According to GGA-PBE, CuCd₂GaS₄ in Cm (with the lattice vectors of CuCd₂GaSe₄) has a nearest-neighbor distance averaged over all atoms of 2.424 angstrom and a mean S-site bond distance (CN = 4) of 2.590 angstrom.
At the PET-OMAD-S (machine-learned potential) level, Zn₂HgS₂Te in P3m1 shows a C44 of 16.30 GPa, a Poisson's ratio (Voigt–Reuss–Hill average) of 0.350, a longitudinal sound speed in the polycrystalline material of 3.609 km s⁻¹, a transverse acoustic velocity vT in polycrystalline form of 1.732 km s⁻¹ and an elastic-constant Debye temperature TD of 202.1 K.
At the GGA-PBEsol level, ZrVMn in Imma (remark: doubtful: it includes the strain energy of another functional's geometry) shows an E_f of -0.20 eV/atom.
According to r2SCAN+D3(BJ), AuSbO2 in P4mm has a theoretical VBM–CBM gap of 0.46 eV.
According to GGA-PBE, Mg₂GeSiO₆ in R3 (R3 site ordering, fraction of unlike pairs = 100%) has an a of 4.968 angstrom, a length of lattice vector c of 12.98 angstrom, a volumetric mass density of 4.404 g/cm3 and a nearest-neighbor distance averaged over all atoms of 1.862 angstrom.
At the PBE+D3 level, sodium bismuth fluoride in R3̄m (remark: doubtful) shows a me* of 1.26 m_e.
At the r²SCAN level, β-quartz silica (+1.5% [11̄00] uniaxial strain, lateral dimensions fixed) shows a nearest-neighbor distance averaged over all atoms of 1.614 angstrom, a shortest bond length from O to its first coordination sphere of 1.612 angstrom and a distance from oxygen to the furthest atom in its first coordination sphere of 1.615 angstrom.
At the GGA-PBEsol level, V3Mn3Sn2 in Amm2 (+1.6% biaxial strain in the (001) plane) shows a distance from manganese to the furthest atom in its first coordination sphere of 2.850 angstrom and a strain perpendicular to the (001) plane of -1.543 %.
According to GGA-PBE, Ta3W2C5 in I4/mmm (at 4 GPa) has a theoretical VBM–CBM gap of 0.00 eV.
At the MACE-MPA-0 (machine-learned potential) level, elpasolite Cs2LiYCl6 in Fm-3m (-0.5% biaxial strain in the (110) plane) shows a volume per atom of 30.0 Å3/atom. In the lab, unstrained Cs2LiYCl6 (Fm-3m) shows a volume of 28.82 Å³/atom (diffraction).
According to MACE-MPA-0 (machine-learned potential), WRe₃Se₃Te₅ in P3m1 (remark: doubtful: it includes the strain energy of another functional's geometry) has an E_f of 0.02 eV/atom.
According to PET-MAD-S 1.6 (machine-learned potential), SnSi₃C₄ in P3m1 (under biaxial strain of +2.25% in the (0001) plane) has a volume per atom of 12.2 Å3/atom.
According to DFT-LDA, NbSSe in P6̄m2 (+3% [0001] uniaxial strain) has a theoretical VBM–CBM gap of 0.00 eV.
According to Tersoff (force field), 4H-germanium (under biaxial strain of +1.5% in the (0001) plane) has a lowest zone-center optical phonon frequency (negative if imaginary) of 73.18 cm⁻¹.
At the HSE level, Ba2TiSnO6 in P4/mmm (remark: doubtful: the step to a band edge, which was taken from another method's bands, may not hold here) shows a theoretical VBM–CBM gap of 3.23 eV.
At the GGA-PBE level, 4H-silicon carbide (remark: doubtful: it includes the strain energy of another functional's geometry) shows an E_f of -0.27 eV/atom. Experimentally, it has a formation enthalpy of -66.6 kJ/mol (4H).
At the DFT-LDA level, chalcopyrite zinc tin phosphide in I4̄2d shows a me* of 0.07 m_e.
According to GGA-PBEsol, B20 manganese monosilicide has a volume per atom of 11.3 Å3/atom. As measured, it has a volume of 11.82 Å³/atom (diffraction).
At the PET-OMat-S (machine-learned potential) level, MoMnN in Fdd2 shows a configurational energy (I4̄m2 ordering taken as zero) of -6.781 meV per atom.
According to PET-OMat-S+D3(BJ) (machine-learned potential), Cd6ZnS7 in I-4m2 (-1% biaxial strain in the (110) plane) has a strain energy of 0.816 meV per atom and a mean biaxial stress (tension positive) of -0.534 GPa.
According to DFT-LDA, SrZn₂As₂ in P3̄m1 has an E_f of -0.65 eV/atom.
At the GGA-PBEsol level, SnGeS₂ in P4/mmm shows an a of 3.931 angstrom, a length of lattice vector c of 5.558 angstrom, a volumetric mass density of 4.940 g/cm3 and a nearest-neighbor distance averaged over all atoms of 2.779 angstrom.
According to GFN1-xTB (tight binding), Si₇C in P3m1 (+1.6% [112̄0] uniaxial strain) has a volume per atom of 19.4 Å3/atom.
At the MACE-MPA-0 (machine-learned potential) level, In2CO in P-6m2 shows a bulk elastic modulus of 96 GPa.
According to r²SCAN, Zn₂CdSe₃ in Cmc2₁ has a volume per atom of 24.6 Å3/atom.
At the HSE06@PBE level, WZ gallium arsenide shows a theoretical minimum vertical band gap of 1.291 eV. Measurements on GaAs (F-43m) find a band gap of 1.43 eV (bulk).
According to WC, SiGe in Pmma (under biaxial strain of +2.4% in the (100) plane) (remark: without LO-TO splitting) has a highest-frequency Γ mode without LO–TO splitting of 471 cm⁻¹. Measurements on Si0.5Ge0.5 (diamond-type random alloy, Fd-3m) find a highest zone-centre phonon of 490 cm⁻¹ (film, 300 K, Raman scattering).
According to r²SCAN, GeSi₉ in I4̄ has an E_f of 0.00 eV/atom.
According to MACE-MPA-0 (machine-learned potential), Ca₂LaRuO₆ in R3̄ (with the lattice vectors of Ba₂LaRuO₆) has a bulk elastic modulus of 56 GPa.
At the vdW-DF2 level, HfGe₂SiO₈ in Pm shows an E_f of -2.36 eV/atom.
According to GGA-PBEsol, Sc₂GaAlO₆ in P6̄m2 (-2.25% [11̄00] uniaxial strain) has a volume per atom of 10.6 Å3/atom.
At the LDA (VWN) level, corundum-type Ti2O3 in R-3c (+1% biaxial strain in the (10-10) plane) (remark: doubtful) shows a D(E) averaged from about 0.2 eV below to about 0.2 eV above EF of 0.436 states/eV per atom.